r2SCAN, of the electrons alone run on 1T'''-MoS₂ finished: index of refraction (n) = 4.278, Δn = 2.114 [expt.: MoS2 (hexagonal, P63/mmc): refractive index 4.7 (at 589 nm, single value for anisotropic crystal); MoS2 (layered, uniaxial, P63/mmc): size of the birefringence 1.34 (at 1550 nm, optically negative, spectroscopic ellipsometry)]
r2SCAN+U run on MnHAsO₃ [C2/m] finished: computed energy gap = 2.86 eV
HSEsol run on SnLiCl₃ [R3c] finished: ΔE_f = -1.41 eV atom⁻¹
PBEsol+DMFT at 600 K with a fixed double counting, paramagnetic run on Ti₃Cr₃O₈ [R3̄m], double counting: fixed, kelvin: 600 finished: computed paramagnetic-phase band gap from dynamical mean-field theory = 0.0 eV, largest dynamically screened local magnetic moment along a single axis in the paramagnetic phase (DMFT) = 4.1 Bohr magnetons, largest DMFT instantaneous local moment m_inst along the spin quantisation axis = 4.15 Bohr magnetons
HSE06 run on Ta₂Sr₂Ba₄O₁₁ [Cm] finished: ΔE_f = -2.99 eV atom⁻¹
PBE run on EuBaCs₂I₆ [P2₁/c] finished: atomic volume = 53.7 Å3/atom
r2SCAN+U run on Cr₈Tl₄O₂₅ [Cm] finished: ΔE_f = -1.57 eV atom⁻¹
r2SCAN+U+rVV10 run on Hg2MnI6 [C2/m] finished: ΔE_f = -0.49 eV atom⁻¹
the Bethe-Salpeter equation (on r2SCAN's bands) run on Lu₂O₂S [P3̄m1] finished: BSE binding energy of the lowest singlet exciton = 0.228 eV, energy difference ΔE between the first non-dark singlet state and the lowest singlet state = 117 meV
r2SCAN run on V2Mn3Fe4Al3 [P-3m1] finished: density = 6.76 g/cm³, formation energy with respect to competing phases = 101 meV atom⁻¹, atomization energy per atom = 4.22 eV atom⁻¹, Fermi-level density of states = 0.38 per eV per atom
HSEsol run on Be₃Cs₂TeSe₃ [Cc] finished: ΔE_f = -1.00 eV atom⁻¹
PBE run on Fe₂AgAsO₆ [C2] finished: atomic volume = 16.5 Å3/atom
HSE06 run on LaRbSe₂ [R3̄m] finished: computed energy gap = 3.04 eV
r2SCAN run on FeMn₃GeAs [Pmm2] finished: atomic volume = 14.8 Å3/atom
r2SCAN+rVV10 run on CsMnO2 [Cmcm] finished: ΔE_f = -1.95 eV atom⁻¹
r2SCAN run on SrCaC₂O₆ [P1̄] finished: net spin moment = 0.00 μB per atom
r2SCAN+rVV10 run on TlNa₅Se₄ [I222] finished: density = 3.85 g/cm³, formation energy with respect to competing phases = 46 meV atom⁻¹, atomization energy per atom = 2.89 eV atom⁻¹
r2SCAN run on MnSr₂O₂Cl₂ [I4/mmm] finished: ΔE_f = -2.65 eV atom⁻¹
r2SCAN+rVV10 run on KPdIO5 [Imma] finished: density = 5.23 g/cm³, atomization energy per atom = 3.42 eV atom⁻¹
HSE06 run on tetragonal PbCsBr₃ finished: computed energy gap = 2.38 eV
PBE run on P₃N₅ [Imm2] finished: atomic volume = 10.3 Å3/atom [expt.: volume 9.25 Å³/atom (diffraction)]
r2SCAN+rVV10 run on In₂Ra₃O₅Cl₂ [I4/mmm] finished: atomic volume = 19.6 Å3/atom
r2SCAN+U run on MnNi₂MgO₄ [P2] finished: density = 5.63 g/cm³, formation energy with respect to competing phases = 17 meV atom⁻¹
r2SCAN run on TaGaBa₂O₆ [R3̄m] finished: atomic volume = 13.9 Å3/atom
r2SCAN run on FeTl₂S₅ [C2] finished: maximum local magnetic moment = 3.38 Bohr magnetons, magnetic polarization J = 0.00 T, magnetic energy difference ΔE = E_other − E_FM (lowest-energy other order) = -436 meV per magnetic atom
r2SCAN run on AgHf [P4/nmm] finished: bulk modulus B_0 = 127 GPa
r2SCAN run on Zn₃Te₂S [I4̄m2] finished: ion-clamped dielectric constant (r²SCAN) = 7.15
r2SCAN run on Ca₄LiGe₃ [I4/mcm] finished: density = 3.07 g/cm³, formation energy with respect to competing phases = 33 meV atom⁻¹, atomization energy per atom = 3.34 eV atom⁻¹, Fermi-level density of states = 0.76 per eV per atom
r2SCAN run on ScLaBaO₄ [Cmcm] finished: atomic volume = 15.6 Å3/atom
r2SCAN run on ScPdBe [P63/mmc], no spin finished: atomic volume = 15.5 Å3/atom
r2SCAN run on Cr₃CAs [Cmcm] finished: computed energy gap = 0.00 eV
PBEsol+DMFT at 600 K run on Ni₂Li₃SbO₆ [C2/m], double counting: following, kelvin: 600 finished: DMFT magnetic-ion character of the band-edge states (lesser of the two edge values, 0 if there is no gap or a broad band defines it) = 0.0 %